Calculated properties

LiLa2O3H (Immm), (010) surface, 9.3 Å film by N12-SX → calculated bandgap energy 2.92 eV
Ti2MoGa2 (P4/mbm), (100) surface, 13.5 Å film by DFT-HSE06 → calculated bandgap energy 0.00 eV
SrCrO4 (Imma, orthorhombic) by DD-PBE0 → calculated bandgap energy 5.51 eV; vs experiment: SrCrO4 (P21/c): band gap = 2.44 eV (powder, UV-visible diffuse reflectance)
(100)-oriented Hf2Au3 surface (P4/nmm, tetragonal), 7.0 Å thick film by DFT-HSE06 → calculated bandgap energy 0.00 eV